## (100) W8Ru surface (I4/mmm, No. 139), 9.4 Å film
PBEsol results
electronic DOS in a window of about ±0.2 eV centered on the Fermi energy: 0.936 states/eV per atom

## Mg2Zn5O7 (C2/m), Ag substituting for Zn (site 1 of 3), 1 in 15
PBEsol results
energy of substitution: 3.55 eV

## (010) ordered Mg0.25Cd0.75S0.25Se0.75 surface (Cm, No. 8), 8.5 Å film
HSE06 results
calculated lowest direct band-gap energy E_dir: 2.789 eV

## (11-20) Nb4AlC2P surface (P-6m2, No. 187), 6.4 Å film
r²SCAN results
vacuum work function: 3.73 eV

## YInO3 (Pnma, No. 62)
HSE06 results
calculated VBM–CBM gap: 4.30 eV
experiment: YInO3 (P63cm): band gap 3.8 eV (powder, diffuse reflectance edge)

## CoNiCu (P4mm, No. 99), neutral cobalt-on-nickel antisite (next to 4 Cu and 8 Ni), 54-atom cell
r²SCAN results
mean radial displacement of the defect's first coordination shell (positive outward): 0.002 angstrom
largest host-atom relaxation distance: 0.013 angstrom

## Sc2Te3 (R-3c, No. 167)
HSE06 results
a: 7.266 angstrom
c: 19.90 angstrom
ρ: 5.175 g/cm³
average nearest-neighbor distance ⟨dNN⟩: 2.906 angstrom
separation of the closest pair of atoms: 2.906 angstrom
experiment: Sc2Te3 (hexagonal): density 5.29 g/cm³ (298 K)

## (11-20) ordered Ga0.75Al0.25P0.75Sb0.25 surface (R3m, No. 160), 4.0 Å film
sX-LDA results
remark: doubtful: it includes the strain energy of another functional's geometry
specific surface energy: 0.65 J/m^2

## Ta2NbSe12I (P-421c, No. 114)
PET-OMat-S (machine-learned potential) results
remark: doubtful: the cells may differ in a second way, such as a distortion that only some of them made, so their differences needn't come from the stated change
ΔH_mix relative to Nb3Se12I (P4/mnc) and Ta3Se12I (P4/mnc): -2.889 meV atom⁻¹

## ZrMoGe (Pnma), (001) surface, 4.1 Å film
PBEsol results
vacuum work function: 4.34 eV

## Li6AsBi (Amm2)
WC results
calculated VBM–CBM gap: 0.23 eV

## monoclinic As2Se3 (P21/c), I substituting for Se (site 2 of 3), 1 in 24
LDA results
remark: doubtful: it includes the strain energy of another functional's geometry
energy of substitution: 0.26 eV

## Ta2Mo2CN3 (P3m1, No. 156)
PBEsol results
electronic DOS in a window of about ±0.4 eV centered on the Fermi energy: 0.318 states/eV per atom

## Pd6Cu2Ge (C2/m, No. 12)
HISS results
calculated VBM–CBM gap: 0.00 eV

## Pt2CuAl (P4/mmm, No. 123), zinc on the aluminum site, 1 in 8
vdW-DF2 results
electronic DOS in a window of about ±0.4 eV centered on the Fermi energy: 0.231 states/eV per atom

## CrNi5 (P4/mmm)
SevenNet-l3i5 (machine-learned potential) results
ΔHf: 0.00 eV per atom